GGA-PBEsol run on Ca3SbBr3 (Pm-3m) finished: mean atomic volume = 31 A^3/atom
AM05 run on tetragonal PdAuAgIn (I4̄m2) finished: mean atomic volume = 17 A^3/atom
r2SCAN+D3(BJ) run on CdSb2S4 (C2/m) finished: mean atomic volume = 24 A^3/atom
r²SCAN run on trigonal AgTlGeF₆ (P312), biaxial ε_∥ = -1.5%, (0001) plane finished: mean atomic volume = 18 A^3/atom
r2SCAN+D3(BJ) run on Hf3Te2 (I4/mmm) finished: mean atomic volume = 25 A^3/atom
r²SCAN run on trigonal MgCdZnS₃ (P3m1), biaxial ε_∥ = -1.2%, (0001) plane finished: mean atomic volume = 22 A^3/atom
optB86b-vdW run on cubic TiNi₂ (Fd3̄m), +1.6% uniaxial strain parallel to [001] finished: mean atomic volume = 12 A^3/atom
MS-B86bl run on cassiterite (tin(IV) oxide) finished: mean atomic volume = 12 A^3/atom; vs expt.: volume = 11.91 Å³/atom (diffraction)